Calculated properties

A-type Lu2O3 (No. 164), -0.75% biaxial strain in the (0001) plane by PBE+D3 => volume 12.8 Å³ per atom [measured: unstrained Lu2O3 (I213): volume 14.02 Å³/atom (diffraction)]
WO3 (P-421m) by DFT-PBEsol => volume 14.0 Å³ per atom [measured: WO3 (P21/c): volume 13.24 Å³/atom (diffraction)]
ordered W0.25Mo0.75 (No. 166) by EAM (force field) => volume 15.8 Å³ per atom
Be3Al (No. 187) by DFT-PBEsol => volume 10.8 Å³ per atom
Sr2TeSeO6 (Pm) by DFT-PBEsol => volume 15.7 Å³ per atom
MoReS2Se2 (P3m1) by rev-vdW-DF2 => volume 18.8 Å³ per atom
ordered Ge2.5Si0.5N4 (No. 166), +1.5% biaxial strain in the (0001) plane by DFT-PBE => volume 10.2 Å³ per atom
Li3Pb (No. 225) by DFT-PBE => volume 19.0 Å³ per atom [measured: volume 18.69 Å³/atom (diffraction)]